Computed values

| Formula | Symmetry | System | Functional | Result | experimental value |
|---|---|---|---|---|---|
| PbBr2 | P42/mnm | -1% biaxial strain in the (001) plane | PBEsol | direction-averaged hole mass mh (harmonic mean) 1.237 m_0; strain energy per atom 0.786 meV per atom; mean biaxial stress (tension positive) -0.294 GPa | - |
| LaScAl2O6 | P-3m1 | - | PBE | direction-averaged hole mass mh (harmonic mean) 1.732 m_0 | - |
| W₂Ta₅C₇ | R3̄m | at 5 gigapascals | r2SCAN | volumetric strain -1.382 % | - |
| filled skutterudite Ru₄LaAs₁₂ | Im3̄ | - | PBE | softest optical mode frequency at q = 0 (negative if unstable) 61.44 cm-1 | - |
| WS2 | P63/mmc | +2.4% biaxial strain in the (0001) plane, other dimensions held | GW (G0W0@LDA) | calculated electronic band gap 1.27 eV | unstrained WS2 (2H, P63/mmc): band gap 1.35 eV |
| SiSn | F4̄3m | uniaxial strain ε = -1% along [111] | rSCAN | direction-averaged hole mass mh (harmonic mean) 0.110 m_0; strain energy per atom 1.051 meV per atom; uniaxial stress (tension positive) -1.232 GPa | - |
| cubic SrTiO3 | Pm-3m | +2.25% shear strain between [110] and [001] | PBEsol | calculated electronic band gap 1.75 eV | unstrained SrTiO3 (Pm-3m): band gap 3.2 eV (powder, photoelectrochemical photocurrent spectrum) |
| Ti₂Zr₃Hf₃O₁₆ | C2 | +1% equibiaxial strain in (010), other strain components zero | PBE | strain energy per atom 2.531 meV per atom; mean biaxial stress (tension positive) 3.931 GPa | - |